formula, space group, case, method, result, observed
α-Ga4GeO8, -, -, HSE06 hybrid DFT, calculated smallest direct gap 4.27 eV, -
monoclinic FeLi4O6Sb, C2, -, r²SCAN+U, magnetic moment per atom 0.0 μB per atom, -
tetragonal NiO6Sr2W, I4/m, start: r²SCAN, DFT (r²SCAN), E_g (r2SCAN starting point of G0W0) 2.75 eV, -
cubic RhSbZr, F-43m, -, the relaxation of a second structure type (r²SCAN), DFT band gap in the ZrBeSi-type structure 0.00 eV, -
hexagonal As2CaIn2, P6_3/mmc, -, G0W0@HSE06 with spin-orbit coupling, signed inversion gap at the G0W0 level (negative when bands are inverted) 0.75 eV; energy margin of the topological classification (G0W0) 0.75 eV, -
cubic BiLi3, Fm-3m, -, r2SCAN meta-GGA, mass density 5.06 g/cm³; energy above the convex hull of competing phases 6 meV/atom; cohesive energy 2.38 eV per atom, "density 5.03 g/cm³ (cubic, X-ray)"
tetragonal Br2Fe2O5Sr3, I4/mmm, -, HSE06+D3, calculated smallest direct gap 3.72 eV; mass density 5.31 g/cm³; energy above the convex hull of competing phases -20 meV/atom, -
LaBi, Fm-3m, -, r2SCAN meta-GGA, enthalpy of formation -1.3 eV per atom, formation enthalpy -53 kcal/mol (NaCl type)
triclinic MgO3Si, P-1, -, r2SCAN meta-GGA, shear elastic modulus 53 GPa; elastic modulus 134 GPa, MgO3Si (Ca-poor pyroxene): shear modulus 76 GPa; MgO3Si (phase not stated): Young's modulus 90 GPa (ceramic)
orthorhombic H4Nb5, Cccm, -, r2SCAN meta-GGA, magnetic moment per atom 0.0 μB per atom, -
hexagonal CeCrGe3, P6_3/mmc, -, "r²SCAN+DMFT at 600 K with a fixed double counting and no 4f levels on trivalent Ce, paramagnetic", DMFT gap in the paramagnetic phase 0.0 eV; instantaneous local moment from dynamical mean-field theory 2.65 μB; local magnetic moment at long times in dynamical mean-field theory 1.90 μB, "band gap 0 eV (a metal, no gap)"
monoclinic Ge2PtSm2, C2/m, -, r2SCAN meta-GGA, enthalpy of formation -1.1 eV per atom, -
monoclinic CoC5H5O4NS·3H2O, P2_1, (100) surface plane, r²SCAN+rVV10, VBM depth below vacuum 5.2 eV, -
cubic O3V2, Ia-3, -, HSE06 hybrid DFT, calculated VBM–CBM gap 2.2 eV, "O3V2 (monoclinic, antiferromagnetic insulator, C2/c): band gap 0.75 eV (single crystal, optical conductivity)"
tetragonal CuGaMg2S4, I-42m, -, AFQMC on cohesion (with the RPA's size correction), auxiliary-field QMC cohesive energy E_coh 3.927 eV per atom; relative correlation contribution to the cohesive energy 35 %, -
alpha-O5V2, -, -, r²SCAN+U, shear elastic modulus 35 GPa; elastic modulus 88 GPa, -